Simulation summary

## CsZn₂BO₃Cl₂ (space group R32), V_Cs (q = 0), periodic cell with 36 atoms
DFT-r2SCAN results
net spin moment of the cell: 1 μB
largest spin moment on one atom: 0.055 μB

## A15 Ti₃Ir
DFT-PBEsol results
density of states within about 0.4 eV of the Fermi level: 1.302 states/eV per atom

## rutile germanium dioxide (space group P4₂/mnm), Be_Ge, sublattice concentration 1/16
DFT-r2SCAN results
substitution energy: 3.18 eV

## Mg₇Al (space group I4/mmm), Mgᵢ (q = 0), periodic cell with 40 atoms
DFT-HSE06 results
density of states within about 0.4 eV of the Fermi level: 0.359 states/eV per atom

## Ba₂Au₄AlGe₃ (space group P4̄m2), Baᵢ (q = 0), 30-atom host supercell, chemical potentials taken from the elemental phases
DFT-PBEsol results
formation energy: 2.66 eV

## theta-TaN (space group P-6m2)
LAK results
volume: 11.1 Å³ per atom
experiment: volume = 10.78 Å³/atom (diffraction)

## LaYAgZn (space group P4mm)
PET-MAD-S 1.6 (machine-learned potential) results
remark: without LO-TO splitting
highest zone-center phonon frequency: 137 cm⁻¹

## SrRh4Ga6 (space group P-6m2), neutral Ga interstitial, 33-atom cell, from the pure elements
DFT-HSE06 results
remark: doubtful: it includes the strain energy of another functional's geometry
formation energy: 1.97 eV

## Nb2WMo6 (space group C2/m), (100) surface, 12.1 Å film
HSEsol results
remark: doubtful: it includes the strain energy of another functional's geometry
surface energy: 3.58 J/m²

## magnesium sesquicarbide (space group C2/m), Ag_Mg, sublattice concentration 1/24
DFT-r2SCAN results
calculated widest gap near the Fermi level: 1.329 eV
calculated gap between filled and empty levels: 0.092 eV

## (010)-oriented InGa₂Al₂P₅ surface (space group Cm), film thickness 3.9 Å
HISS results
ionization potential: 6.51 eV

## NbWPd₂Si₂ (space group P2₁/m)
DFT-PBEsol results
bulk modulus: 216 GPa

## RbKSe5 (space group Cm), (010) surface, 12.6 Å film
HLE16 results
calculated smallest direct gap: 1.102 eV

## InS (space group R-3m), sheet, 3 layers
OFR2 results
ionization potential: 5.92 eV

## C15 NbCo2 (space group Fd-3m), Mg substituting for Co, 1 in 16
DFT-PBEsol results
density of states within about 0.4 eV of the Fermi level: 1.448 states/eV per atom

## (100)-oriented Ti₂NiAl surface (space group I4/mmm), film thickness 8.2 Å
MEAM (force field) results
surface energy: 2.10 J/m²

## TiRu3Al2 (space group P-3m1)
PET-OMat-S (machine-learned potential) results
shear modulus (Hill average): 91.22 GPa
Young's modulus (Hill average): 237.3 GPa
elastic constant C11: 321.2 GPa
elastic constant C12: 137.2 GPa
elastic constant C13: 135.5 GPa
elastic constant C33: 328.3 GPa

## Lu₂SnCl₂ (space group P3̄m1), ultrathin sheet, 1L
HSE06+D3(BJ) results
density of states within about 0.2 eV of the Fermi level: 0.127 states/eV per atom

## (110)-oriented Ag₆ZnSn₂ surface (space group Immm), film thickness 5.7 Å
PET-OMat-S (machine-learned potential) results
surface energy: 0.34 J/m²

## HfZr₂Se₂Te₄ (space group P1), I_Te (site 1 of 4), sublattice concentration 1/16
rVV10 results
substitution energy: -0.61 eV

## Mg7Sc (space group I4/mmm), neutral Sc-on-Mg antisite (next to 10 Mg and 2 Sc), 72-atom cell
DFT-PBEsol results
density of states within about 0.4 eV of the Fermi level: 0.586 states/eV per atom

## V₈Ru (space group I4/mmm)
DFT-r2SCAN results
lattice constant a: 8.952 Å
lattice constant c: 2.964 Å

## CaPdGe2 (space group Cmcm)
SOGGA results
density of states within about 0.4 eV of the Fermi level: 0.337 states/eV per atom

## In₈Te₂Se₃S₃, N_Se (site 3 of 3) in a sheet, sublattice concentration 1/6
DFT-PBEsol results
calculated widest gap near the Fermi level: 0.930 eV
calculated gap between filled and empty levels: 0.098 eV

## Pd₃Al (space group P4/mbm)
TM results
density of states within about 0.4 eV of the Fermi level: 0.624 states/eV per atom

## Sc₅Pd₂As (space group Fmmm), As_Pd (q = 0), periodic cell with 32 atoms
DFT-r2SCAN results
mean outward shift of the defect site's first shell of neighbours: 0.008 Å
largest shift of a host atom: 0.091 Å

## MgNbPt₂ (space group P4/mmm)
DFT-HSE06 results
remark: doubtful: it includes the strain energy of another functional's geometry
formation energy: -0.87 eV per atom

## Y₂Pt₃AlSi₄ (space group P4̄m2)
DFT-r2SCAN results
remark: doubtful
density of states within about 0.4 eV of the Fermi level: 0.253 states/eV per atom

## (100)-oriented MnPt₇Si₂ surface (space group I4/mmm), film thickness 7.9 Å
r2SCAN+rVV10 results
remark: not the ground state
net magnetic moment: 0.45 μB per atom

## (110)-oriented NaLi₂Sb surface (space group Fm3̄m), film thickness 12.0 Å
DFT-PBEsol results
ionization potential: 3.74 eV

## TaSn2 (space group I4/mcm), (101) surface, 6.5 Å film
DFT-PBEsol results
calculated band gap: 0.00 eV

## (110)-oriented TiTaIn₂ surface (space group P4/mmm), film thickness 4.1 Å
PBEsol+DMFT results
largest lasting moment of a d shell in the paramagnet: 0.793 μB
largest instantaneous moment of a d shell: 1.786 μB
mass enhancement of the quasiparticles: 1.999